First-principles data

Calculations on ZrMoN2 (P-6m2, hexagonal) with optB88-vdW yield a formation enthalpy of -1.07 eV/atom.

With PBE, we obtain for Ti3MoSi8 (Amm2, orthorhombic) (remark: doubtful: it includes the strain energy of another functional's geometry) a formation enthalpy of -0.45 eV/atom.

Calculations on Hf2Zr3S10 (C2/m, monoclinic) with SevenNet-l3i5 (machine-learned potential) yield a formation enthalpy of -1.33 eV/atom.

With PET-MAD-S 1.6 (machine-learned potential), we obtain for ReMoSe4 (P-3m1, trigonal) (remark: doubtful: it includes the strain energy of another functional's geometry) a formation enthalpy of -0.42 eV/atom.

Calculations on Cu3CoN (R3m, rhombohedral) with LDA (remark: doubtful: it includes the strain energy of another functional's geometry) yield a formation enthalpy of 0.37 eV/atom.

Calculations on FeSn2 (P4/mmm) with r2SCAN (remark: doubtful: it includes the strain energy of another functional's geometry) yield a formation enthalpy of 0.21 eV/atom.

Calculations on GePbCSn (R3m, rhombohedral) with r2SCAN+rVV10 (remark: doubtful: it includes the strain energy of another functional's geometry) yield a formation enthalpy of 0.79 eV/atom.

Calculations on ScHO2 (P63/mmc, hexagonal) with LDA (remark: doubtful: it includes the strain energy of another functional's geometry) yield a formation enthalpy of -2.94 eV/atom. In the lab, ScHO2 (orthorhombic) shows a formation enthalpy of -1093.3 kJ/mol (298 K).

Calculations on ScAlN2 (P3m1, trigonal) with revPBE yield a formation enthalpy of -1.53 eV/atom.

Calculations on CdZn5Te6 (Amm2, orthorhombic) with PBEsol+D3(BJ) (remark: doubtful: it includes the strain energy of another functional's geometry) yield a formation enthalpy of 0.03 eV/atom.

With SevenNet-l3i5 (machine-learned potential), we obtain for MnCoS (F-43m, cubic) a formation enthalpy of -0.10 eV/atom.

With MACE-MPA-0 (machine-learned potential), we obtain for Cu4Sn2SiGeO12 (R3, rhombohedral) a formation enthalpy of -1.36 eV/atom.

With PET-MAD-S 1.6 (machine-learned potential), we obtain for Rb5PF2 (P4/mmm, tetragonal) (remark: doubtful: it relaxed to a cell whose proportions differ from the given one's by over 8%) a formation enthalpy of -1.53 eV/atom.

Calculations on Pt2PdNiSi4 (Pm, monoclinic) with PBE (remark: doubtful: it includes the strain energy of another functional's geometry) yield a formation enthalpy of -0.58 eV/atom.

Calculations on La2FeGaO6 (P4/mmm, tetragonal) with PBEsol yield a formation enthalpy of -2.58 eV/atom.

Calculations on TaSiC2 (R3m, rhombohedral) with PBE yield a formation enthalpy of 0.06 eV/atom.

With LDA, we obtain for Ir3Ni2Ge2Si3 (Cmmm) (remark: doubtful: it includes the strain energy of another functional's geometry) a formation enthalpy of -0.33 eV/atom.

Calculations on β-Ni3Sb (Fm-3m) with revPBE yield a formation enthalpy of -0.10 eV/atom. When Ni3Sb (δ, Pmmn) is measured, the formation enthalpy is -75.3 kJ/mol.

With revPBE+D3(BJ), we obtain for MgZnO2 (P3m1, trigonal) a formation enthalpy of -2.01 eV/atom.

With LAK, we obtain for Hf2TiCN2 (Imm2, orthorhombic) (remark: doubtful: it includes the strain energy of another functional's geometry) a formation enthalpy of -1.60 eV/atom.

Calculations on Sn2SeTe (R-3m, rhombohedral) with PET-OMat-S (machine-learned potential) yield a formation enthalpy of -0.37 eV/atom.

With PBE, we obtain for CaMgNF (I-4m2) a formation enthalpy of -1.78 eV/atom.

Calculations on Sn2PbSeTe2 (P-3m1, trigonal) with PET-OMAD-S (machine-learned potential) yield a formation enthalpy of -0.36 eV/atom.

Calculations on Fe8Ni3Si5 (Pm-3m, cubic) with PBE yield a formation enthalpy of -0.28 eV/atom.

Calculations on BaSrHfSnO6 (F-43m, cubic) with PBE yield a formation enthalpy of -2.81 eV/atom.

With MS2, we obtain for β-Si3N4 (remark: doubtful: it includes the strain energy of another functional's geometry) a formation enthalpy of -1.18 eV/atom. Experiment gives it a formation enthalpy of -828 kJ/mol (powder, 298.15 K, fluorine combustion calorimetry).

With SevenNet-l3i5+D3(BJ) (machine-learned potential), we obtain for AgCuCl2 (P3m1) a formation enthalpy of -0.41 eV/atom.

With PW91, we obtain for Pb2ZrTaO6 (P4/mmm, tetragonal) (remark: doubtful: it includes the strain energy of another functional's geometry) a formation enthalpy of -2.27 eV/atom.

With PBE+D3(BJ), we obtain for WSe3 (P-421m, tetragonal) a formation enthalpy of 0.29 eV/atom.

With PBEsol, we obtain for In2Sb2AlP5 (Cm, monoclinic) a formation enthalpy of 0.01 eV/atom.

With MACE-MPA-0 (machine-learned potential), we obtain for Lu2SbBi (R-3m, rhombohedral) a formation enthalpy of -0.88 eV/atom.

Calculations on Cs2Pb2F3Br3 (Pmm2, orthorhombic) with revPBE (remark: doubtful: it includes the strain energy of another functional's geometry) yield a formation enthalpy of -2.02 eV/atom.